{"formula": "2H-tungsten disulfide", "sg": "P6₃/mmc, hexagonal", "xc": "optB88-vdW", "remark": "without LO-TO splitting", "highest Γ-point phonon frequency [cm^-1]": 431, "experiment": "highest zone-centre phonon = 438 cm⁻¹ (at 300 K, by infrared reflectance, on a pressed pellet)"}
{"formula": "Ga₃Al₃Sb₄As₂", "sg": "Pmm2, orthorhombic", "xc": "PET-OMat-S (machine-learned potential)", "G_H [GPa]": 31.37, "polycrystalline Young's modulus (Hill) [GPa]": 77.99, "ν_H": 0.243, "Vickers hardness (empirical model) [GPa]": 4.737, "longitudinal wave speed c_L in a polycrystal [km s⁻¹]": 4.484, "speed of sound (shear waves, polycrystal) [km s⁻¹]": 2.613}
{"formula": "tungsten diselenide (WSe₂)", "case": "freestanding sheet", "xc": "HSE06@PBE", "electron affinity [eV]": 3.05}
{"formula": "Cu2Cd3P10", "sg": "R3m", "case": "-0.5% uniaxial strain along [1-100]", "xc": "WC", "remark": "doubtful", "conduction-band effective mass [m0]": 0.23}